First-principles data

compound; symmetry; method; remark; result; experiment
Cs₂LiSbCl₆; Fm-3m; HSE06 hybrid DFT; -; "computed smallest valence-to-conduction band separation at the same k-point 4.16 eV; computed band gap including spin-orbit coupling 3.53 eV"; -
KAcTe2; R-3m; r²SCANh; -; "computed smallest valence-to-conduction band separation at the same k-point 3.17 eV; computed band gap including spin-orbit coupling 2.44 eV; mass density 5.19 g/cm^3; ΔE vs. competing phases -122 meV per atom"; -
WMoTe4; P-6m2; r²SCAN+rVV10; -; computed smallest valence-to-conduction band separation at the same k-point 0.97 eV; -
Rb₂AcF₅; Cmcm; PBE0; -; "computed smallest valence-to-conduction band separation at the same k-point 8.23 eV; computed band gap including spin-orbit coupling 8.05 eV; mass density 5.05 g/cm^3; ΔE vs. competing phases 72 meV per atom"; -
PrRhTe; F-43m; r²SCANh; 4f levels left out; "computed smallest valence-to-conduction band separation at the same k-point 1.52 eV; computed band gap including spin-orbit coupling 1.27 eV"; -
SrBi₂O₆; P-31m; HSE06 hybrid DFT; -; "computed smallest valence-to-conduction band separation at the same k-point 3.05 eV; computed band gap including spin-orbit coupling 2.96 eV; mass density 6.97 g/cm^3; ΔE vs. competing phases 24 meV per atom"; band gap = 1.93 eV (PbSb2O6 type)
Mg₆VMn₃Fe₅H₃₀; P1; HSE06 hybrid DFT; -; computed smallest valence-to-conduction band separation at the same k-point 2.49 eV; -
InGa₂AlAs₄; I-42m; HSE06+D3; -; "computed smallest valence-to-conduction band separation at the same k-point 1.58 eV; computed band gap including spin-orbit coupling 1.46 eV; mass density 5.18 g/cm^3; ΔE vs. competing phases 12 meV per atom"; -
NaPdF3; Pnma; HSE06 hybrid DFT; -; computed smallest valence-to-conduction band separation at the same k-point 3.11 eV; -
δ-Ga₂O₃; -; r²SCAN+U; -; computed smallest valence-to-conduction band separation at the same k-point 3.36 eV; Ga2O3 (β, C2/m): smallest direct gap = 4.9 eV (ARPES)
MgZnGa₂Al₂Te₂Se₆; Cmm2; HSE06 hybrid DFT; -; "computed smallest valence-to-conduction band separation at the same k-point 1.49 eV; computed band gap including spin-orbit coupling 1.44 eV"; -
Bi₂O₃; P4/nmm; HSE06+D3; -; "computed smallest valence-to-conduction band separation at the same k-point 1.51 eV; computed band gap including spin-orbit coupling 1.00 eV; mass density 9.68 g/cm^3; ΔE vs. competing phases 118 meV per atom"; "Bi2O3 (bismite, P21/c): density = 9.37 g/cm³; Bi2O3 (phase not stated): band gap = 2.8 eV (n-type electrode); Bi2O3 (β, tetragonal, P-421c): band gap = 2.58 eV"
SiPN; Pnma; HSE06 hybrid DFT; -; computed smallest valence-to-conduction band separation at the same k-point 2.56 eV; -
α-GaPO4; P3121; HSEsol; -; "computed smallest valence-to-conduction band separation at the same k-point 6.86 eV; mass density 3.55 g/cm^3; ΔE vs. competing phases -64 meV per atom"; band gap = 7.1 eV, density = 3.567 g/cm³ (trigonal)
LaGeO₂N; C2/c; HSE06 hybrid DFT; -; "computed smallest valence-to-conduction band separation at the same k-point 4.65 eV; computed band gap including spin-orbit coupling 4.61 eV"; -
Lu(NH₂)₃; R-3c; HSE06 hybrid DFT; -; "computed smallest valence-to-conduction band separation at the same k-point 4.82 eV; computed band gap including spin-orbit coupling 4.76 eV; mass density 4.19 g/cm^3; ΔE vs. competing phases 17 meV per atom"; -